* zinc-blende GaN, (001) plane strained biaxially by +1.2%: HSE06@PBE calculated band gap 2.86 eV [expt.: unstrained GaN (zincblende, F-43m): band gap = 3.3 eV (0 K, direct)]
* B2 CuPd [Pm-3m], -2% biaxial strain in the (001) plane: SevenNet-0 (machine-learned potential) volume 13.8 Å³/atom [expt.: unstrained CuPd (Pm-3m): volume = 13.34 Å³/atom (diffraction)]
* BN [P63/mmc], +0.5% biaxial strain in the (0001) plane: DFT-LDA energy relative to the unstrained cell 1.246 meV/atom, mean in-plane stress, positive in tension 5.613 GPa
* orthorhombic ordered Sc<sub>0.8</sub>In<sub>0.2</sub>N [Immm, No. 71]: DFT-LDA electron effective mass 0.29 m_e